CoPO4 (space group No. 63), spin-restricted by r2SCAN meta-GGA -> volume 9.4 Å³/atom
A15 Mo3Ge by r2SCAN meta-GGA -> volume 15.0 Å³/atom
Ta2K4Se9 (space group No. 2) by r2SCAN0 -> volume 31.9 Å³/atom
Bi2SrO4 (space group No. 55) by r2SCAN+rVV10 -> volume 20.1 Å³/atom
GaAuIr (space group No. 99) by r2SCAN meta-GGA -> volume 15.2 Å³/atom
HfSrAs2 (space group No. 166) by r2SCAN+rVV10 -> volume 24.3 Å³/atom
Ga3SbBr6 (space group No. 4) by r2SCAN+rVV10 -> volume 32.6 Å³/atom
Sr3SiO5 (space group No. 186) by r2SCAN meta-GGA -> volume 15.9 Å³/atom; vs experimental value: Sr3SiO5 (P4/ncc): volume = 14.32 Å³/atom (diffraction)